Crystal & Space group & Functional & Remark & Bulk modulus B$_{0}$ [GPa] & expt. \\
\hline
Al$_{2}$Ga$_{2}$P$_{3}$Sb & Pm & MACE-MPA-0 (machine-learned potential) & - & 78 & - \\
Sn$_{8}$AuPd & C222 & DFT-PBEsol & - & 65 & - \\
ScIn2AlO6 & R3 & MACE-MPA-0 (machine-learned potential) & - & 167 & - \\
SrO & P4/nmm & rev-vdW-DF2 & doubtful: the cell is unstable against strain in DFT & 43 & SrO (Fm-3m): bulk modulus = 87.3 GPa (298 K, adiabatic) \\
ZnHgSe$_{2}$ & P3m1 & Stillinger-Weber (force field) & - & 59 & - \\
rock-salt ScAs & Fm-3m & DFT-PBEsol & - & 93 & - \\
AlBi2FeO6 & R3, No. 146 & MACE-MPA-0 (machine-learned potential) & not the ground state & 105 & - \\
ZnLi$_{6}$Mg & P4/mmm & PET-OMAD-S (machine-learned potential) & - & 21 & - \\
monoclinic wolframite scandium orthoniobate & - & MACE-MPA-0 (machine-learned potential) & - & 156 & - \\
nickel (Ni) & - & DFT-PBE & - & 201 & bulk modulus = 190 GPa (polycrystal, 300 K) \\
NiPtTa$_{2}$Si$_{2}$ & P2$_{1}$/m & MACE-MPA-0 (machine-learned potential) & - & 257 & - \\
Co$_{3}$RuGeSi$_{3}$ & R3 & PET-OMat-S (machine-learned potential) & - & 196 & - \\
fcc cobalt metal & - & r2SCAN+rVV10 & - & 223 & bulk modulus = 182 GPa (300 K) \\
FeSc$_{2}$Hf & P4/mmm & PET-OMat-S (machine-learned potential) & - & 82 & - \\
germanium (Ge) & - & optB86b-vdW & - & 61 & bulk modulus = 75.8 GPa (diamond cubic) \\
PbCsClI$_{2}$ & Pmmm & DFT-PBE & - & 15 & - \\